First-principles data

Crystal & Space group & System & experiment & Functional & Result \\
\hline
ScZr$_4$Ir$_2$Cu$_3$Sn$_5$ & C2 & - & - & r²SCAN & volume 20.6 Å³ per atom \\
Hf$_3$SiO$_8$ & I$\bar{4}$2m & - & - & r²SCAN & volume 10.5 Å³ per atom \\
Ca$_4$ScIr$_2$ICl & I4/mcm & - & - & r²SCAN & formation energy -1.04 eV per atom \\
Cu$_5$InSi$_2$Se$_8$ & P1 & start: HSE06, carriers: electrons & - & G₀W₀@HSE06, with spin-orbit coupling where it matters, at 300 K & density-of-states mass of the electrons by G0W0 0.15 mₑ \\
TiTaN$_3$ & R3c & - & - & r²SCAN & density 8.17 g/cm³; energy above competing phases 132 meV/atom; cohesive energy 6.74 eV/atom \\
Cu$_9$Sn$_6$Sb$_2$ & P$\bar{3}$m1 & - & - & r2SCAN+rVV10 & bulk modulus 93 GPa \\
W$_3$FeB$_3$(114) surface & Cmcm & - & - & r²SCAN & surface energy 3.09 J/m² \\
Ta3WSe8 & Cm & compare: mixture & - & LDA against the same mixture relaxed again & energy in LDA above the mixture of its competing phases 4 meV per atom \\
Hg$_2$CdZnS$_4$ & P2 & - & - & an optimally tuned hybrid (PBE-based, with a spin-orbit correction) & calculated excess of the least direct gap over the band gap, by the optimally tuned hybrid 0.00 eV \\
GeSi$_{11}$C$_{12}$(11$\bar{2}$0) surface & P31m & - & - & r²SCAN & surface energy 2.56 J/m² \\
MoAlB MAB phase & - & - & shear modulus 151.2 GPa (layered orthorhombic MoAlB, ceramic, 300 K, resonant ultrasound spectroscopy), Young's modulus 372.9 GPa (layered orthorhombic MoAlB, ceramic, 300 K, resonant ultrasound spectroscopy) & r2SCAN+rVV10 & shear modulus 157 GPa; Young's modulus 383 GPa \\
TiMoTe$_4$ & Pm & - & - & r2SCAN+D4 & volume 26.8 Å³ per atom \\